Computed values

1. anatase titania in I41/amd: DFT (r2SCAN) mean atomic volume 11.5 Å3/atom [measured: volume 11.35 Å³/atom (298 K, diffraction)]
2. orthorhombic W2NbSi6 in C222, uniaxial strain ε = +2% along [100]: DFT (r2SCAN) mean atomic volume 13.9 Å3/atom
3. tetragonal TiHfN2 in P4/mmm: DFT-PBEsol mean atomic volume 10.4 Å3/atom
4. cubic TiHfSr2O6 in Fm-3m, uniaxial strain ε = -1.2% along [001]: SevenNet-0+D3(BJ) (machine-learned potential) mean atomic volume 12.9 Å3/atom